mBEEF gives BaPtZn3 in I4mm a DOS within ~0.4 eV of E_F of 0.476 states/eV per atom.

PET-OMat-S (machine-learned potential) predicts that a cadmium atom occupying a gold lattice site (CdAu) in LiAuC₂ in P-6m2 (substituted fraction x = 1/12) has a substitution energy of 0.2 eV.

HSE predicts that the (110) surface of SrPdTe in I41md (18.8 Å film) has a mean NN distance of 2.849 Å, a film thickness (nucleus to nucleus) of 17.89 Å and a minimum atomic pair distance r_min of 2.573 Å.

GGA-PBEsol predicts that the (010) surface of Sc2CoSiGe in C2/m (3.9 Å film) has a WF of 4.0 eV.

HSE predicts that Tl2MnSnTe4 in I-42m (remark: not the ground state) has a calculated band-gap energy of 1.0 eV.

r²SCAN predicts that a neutral platinum vacancy (VPt) (next to 7 Al and 1 Ni) in Pt₃NiCuAl₇ in Amm2 (24-atom supercell) has a DOS within ~0.4 eV of E_F of 0.380 states/eV per atom.

HSE03 predicts that the (110) surface of Ti2Pd2GaBi in I-42d (6.5 Å film) (remark: doubtful: the run may have ended in a false, metastable or unconverged electronic or spin state) has a calculated band-gap energy of 0.0 eV.

r²SCAN gives the CrIr₃(311) surface in Pm-3m (5.7-Å-thick slab) a WF of 4.7 eV.

WC predicts that the (010) surface of ZrTiSi4 in P-1 (5.0 Å film) has a DOS within ~0.2 eV of E_F of 0.465 states/eV per atom.

DFT-LDA predicts that the RhCoCuAl₃(010) surface in Amm2 (8.3-Å-thick slab) (remark: doubtful: it includes the strain energy of another functional's geometry) has a surface energy per unit area of 1.9 J/m^2.

HSE predicts that NbZn3 in P-6m2 has an atomic volume of 16 Å3/atom. Experiment gives NbZn3 (Pm-3m) a volume of 15.22 Å³/atom (diffraction).

MACE-MPA-0 (machine-learned potential) predicts that the Hf₂PbC(11-20) surface in P6₃/mmc (6.7-Å-thick slab) has a surface energy per unit area of 1.7 J/m^2.

r²SCAN predicts that the (100) surface of InAlS2 in I4/mcm (3.9 Å film) has a surface energy per unit area of 0.3 J/m^2.

r²SCAN predicts that neutral palladium on the niobium site (PdNb) in Nb₂Pd₉Sb in P4/mmm (24-atom supercell) has a DOS within ~0.4 eV of E_F of 0.493 states/eV per atom.

r²SCAN gives a neutral vanadium self-interstitial in V₂Te₃ in R-3c (30-atom supercell, Te-rich conditions) a formation energy of 0.1 eV.

PBEsol+DMFT predicts that Rb₂NaRhBr₆ in P-3m1 has a long-time d-shell moment in the paramagnet (maximum over sites) of 0.000 Bohr magnetons and a maximum short-time (τ = 0) d-shell moment of 1.120 Bohr magnetons.